Formula  Symmetry  System  Method  Remark  Result  experiment
scheelite-type CaZnF$_4$  -  -  an estimate of Ce³⁺'s light (r2SCAN+U ΔSCF and a learned potential's force constants, scaled to measurement)  -  estimated energy of Ce³⁺'s 5d-4f emission 4.00 eV  -
Mo$_3$Fe$_3$C  #227  (100) face  r2SCAN meta-GGA  -  work function 3.89 eV  -
CoSn$_2$ (cobalt distannide)  #140  (112) face  r2SCAN meta-GGA  -  surface energy 0.71 J/m²  -
In$_2$Ir$_2$O$_7$  #227  (111) face  r2SCAN meta-GGA  -  adsorption energy of H by r2SCAN -1.93 eV; adsorption energy of CH3 by r2SCAN -0.70 eV; adsorption energy of H less that of CH3 by r2SCAN -1.23 eV  -
Nb$_5$GaSb$_2$  #140  (001) face  r2SCAN meta-GGA  -  surface energy 1.76 J/m²  -
CdAlSbTe  #160  -  DD-RSH-CAM with spin-orbit coupling  -  calculated excess of the least direct gap over the band gap by DD-RSH-CAM 0.00 eV  -
half-Heusler ScRhTe  -  temperature: 300  r2SCAN meta-GGA  -  lattice thermal conductivity in its best direction at 300 K by the Boltzmann equation in r2SCAN 13.13 W/(m K); mean lattice thermal conductivity with one isotope of each element at 300 K by the Boltzmann equation in r2SCAN 13.38 W/(m K); share of the heat-carrying phonons' scattering that is by four-phonon collisions at 300 K by the Boltzmann equation in r2SCAN 5.0 %; free path beyond which half of the heat is carried at 300 K by the Boltzmann equation in r2SCAN 47.2 nm; lattice thermal conductivity along a at 300 K by the Boltzmann equation in r2SCAN 13.13 W/(m K); lattice thermal conductivity along b at 300 K by the Boltzmann equation in r2SCAN 13.13 W/(m K)  -
SrGeSe2  Pmc21  -  HSE06 hybrid DFT  -  formation energy -1.22 eV per atom  -
Zn8Ti7MoN16  P1  -  r2SCANh  -  calculated band gap 1.27 eV  -
Na3WN3  Cc  -  HSE06 hybrid DFT  -  calculated least direct gap 2.88 eV  -
beta-tellurium(VI) oxide  -  -  HSE06, of the electrons alone, at long wavelengths  -  birefringence 0.071; refractive index 2.033  -
Pr$_2$Ru$_3$Ge$_5$  #72  -  r2SCAN meta-GGA  -  formation energy -0.67 eV per atom  -
Al$_7$ZrTi$_8$N$_{16}$  #2  (312) face  r2SCAN meta-GGA  -  surface energy 1.50 J/m²  -
Ti$_2$Nb$_3$Mo$_4$  #139  (110) face  r2SCAN meta-GGA  -  work function 4.60 eV  -
Cs$_3$Hg$_2$MnCl$_9$  #166  (10$\bar{1}$1) face  HSE06, as a correction to r2SCAN+rVV10  edges about 0.5 eV deeper on a face of like energy  ionisation energy by HSE06 6.34 eV; electron affinity by HSE06 at the most stable face 4.14 eV  -
BaH2  Pnma  no spin  r2SCAN+rVV10  -  volume 18.1 Å³ per atom  BaH2 (Pnma): volume = 18.54 Å³/atom (diffraction)
ordered MgGe$_{0.5}$Si$_{0.5}$N$_2$  #31  -  HSE06 hybrid DFT  -  formation energy -0.89 eV per atom  -
BaMg2Bi2  P-3m1  carriers: holes  HSE06 with spin-orbit coupling where it matters, at 300 K  -  density-of-states mass of the holes in HSE06 0.22 mₑ  -
Mg2ZrN2  P-3m1  -  r2SCAN+rVV10  -  surface energy of the lowest termination of the easiest face 0.86 J/m²; work function of the lowest termination of the easiest face 4.10 eV  -
LiInSi$_2$O$_6$ clinopyroxene  -  -  r2SCAN meta-GGA  -  elongation of the equilibrium shape 1.45; flatness of the equilibrium shape 1.01; share of the equilibrium shape on its main form of face 55 %; mean surface energy of the equilibrium shape 1.167 J/m²; formation energy of a 5 nm particle -2.544 eV per atom; sphericity of the equilibrium shape 0.88  -
ordered Cu$_2$Hg$_{0.6}$Zn$_{0.4}$SnS$_4$  #5  -  HSE06 hybrid DFT  -  magnetic moment 0.00 μB per atom  -
beta-SnS  Cmcm  -  HSE06 hybrid DFT  -  calculated least direct gap 1.11 eV; calculated band gap with spin-orbit coupling 0.55 eV  SnS (orthorhombic, Pnma): smallest direct gap = 1.3 eV (bulk), band gap = 1.1 eV (approximate)
chalcopyrite BeSnAs$_2$  #122  -  r2SCANh  -  volume 22.1 Å³ per atom  -
La$_4$Pd$_8$Pt$_{12}$Si$_{12}$H  #6  no spin  r2SCAN meta-GGA  -  volume 16.9 Å³ per atom  -
ZnIn$_2$GeN$_4$  #121  (110) face  G0W0 from r2SCAN, with the vacuum from r2SCAN  from the mean of two faces 0.9 eV apart  electron affinity by G0W0 at the most stable face 5.02 eV; ionisation energy by G0W0 at the most stable face 6.54 eV  -
cristobalite-type BAsO4  I-4  -  DD-RSH-CAM  -  calculated band gap by DD-RSH-CAM 9.47 eV  -
InGaTe$_3$  #9  (010) face, slab: large  the study of adsorption in HSE06 (starting from r2SCAN's structures)  -  adsorption energy of CO by HSE06 -0.25 eV  -
CdAlSbSe  #29  (010) face  r2SCAN+rVV10  -  surface energy 0.36 J/m²  -
CsK$_2$Au$_3$Sb$_2$  #166  H$_\text{i}$  the study of a defect (r2SCAN+rVV10, against HSE06's band edges)  -  defect's formation energy in mid-gap, under the growth that favours it 1.51 eV  -
Gd$_2$Ni$_2$Zn  #127  (201) face  r2SCAN meta-GGA  -  work function 3.26 eV  -
TiRh$_2$Be  #225  (210) face  r2SCAN meta-GGA  -  surface energy 2.70 J/m²  -
W2B  I4/mcm  (001) surface  the study of adsorption in HSE06+D4 (starting from r2SCAN's structures)  -  adsorption energy of H by HSE06+D4 -1.04 eV; adsorption energy of N by HSE06+D4 -2.52 eV; adsorption energy of H less that of N by HSE06+D4 1.48 eV  -